{"formula": "SrLi4N2", "sg": "No. 141", "case": "(001)-plane biaxial strain: -1%", "xc": "PBEsol", "effective mass of electrons [m_e]": 0.28}
{"formula": "GaBi2ScO6", "sg": "No. 146", "xc": "RPBE", "effective mass of electrons [m_e]": 0.62}
{"formula": "Ga2AlAs3", "sg": "Imm2", "case": "+0.8% uniaxial strain along [010]", "xc": "PBE+D3", "effective mass of electrons [m_e]": 0.05}
{"formula": "GeZnO2", "sg": "No. 99", "xc": "r2SCAN+rVV10", "remark": "doubtful", "effective mass of electrons [m_e]": 0.54}
{"formula": "ZnS", "sg": "No. 186", "case": "(0001)-plane biaxial strain: -1.6%", "xc": "r2SCAN", "effective mass of electrons [m_e]": 0.20, "experimental value": "unstrained ZnS (F-43m): electron mass = 0.2 m_e (infrared cyclotron resonance in pulsed fields)"}
{"formula": "orthorhombic SiS2", "case": "(001) in-plane biaxial strain of +2.4%, no out-of-plane cell relaxation", "xc": "r2SCAN+D4", "effective mass of electrons [m_e]": 0.88}
{"formula": "Cs2HBr", "sg": "P4/mmm", "xc": "PBE", "effective mass of electrons [m_e]": 0.40}
{"formula": "ZrLi4O4", "sg": "No. 63", "xc": "PBEsol", "effective mass of electrons [m_e]": 0.70}
{"formula": "ordered Si0.25Ge0.75S2", "sg": "No. 5", "xc": "PBE", "effective mass of electrons [m_e]": 0.64}
{"formula": "Bi2Mg2Ca", "sg": "No. 164", "case": "(0001)-plane biaxial strain: +1%", "xc": "r2SCAN", "remark": "doubtful", "effective mass of electrons [m_e]": 0.30}
{"formula": "ZnPt3O6", "sg": "No. 65", "xc": "r2SCAN", "effective mass of electrons [m_e]": 1.63}
{"formula": "tetragonal TiBaO3", "case": "+1.6% [001] uniaxial strain", "xc": "r2SCAN", "remark": "doubtful", "effective mass of electrons [m_e]": 0.72, "experimental value": "unstrained TiBaO3 (P4mm): electron mass = 6.5 m_e"}